DFT results

According to r²SCAN+D3(BJ)-ATM, the (10-10) hexagonal InN surface (6.1 Å film) has a computed smallest direct gap of 0.757 eV. In the lab, bulk InN (P63mc) shows a band gap of 0.7 eV (photoluminescence).

According to DFT (LDA), an ultrathin sheet of GaS (R-3m) (1 layer) has a computed smallest direct gap of 2.699 eV. As measured, GaS (3-layer polytype, R-3m) has a band gap of 2.55 eV (film, room-temperature photoluminescence).

At the DFT-PBE level, the (100) SnOsS surface (Pmn2₁) (6.1 Å film) (remark: doubtful: the gap is so narrow that the bands may be crossed or inverted) shows a computed smallest direct gap of 0.233 eV.

At the PBE0@PBE level, the (001) face of stolzite (WPbO₄) (6.0 Å film) shows a computed smallest direct gap of 4.814 eV. In the lab, bulk WPbO4 (I41/a) shows an optical gap of 4.3 eV (exciton peak from polarized reflectivity).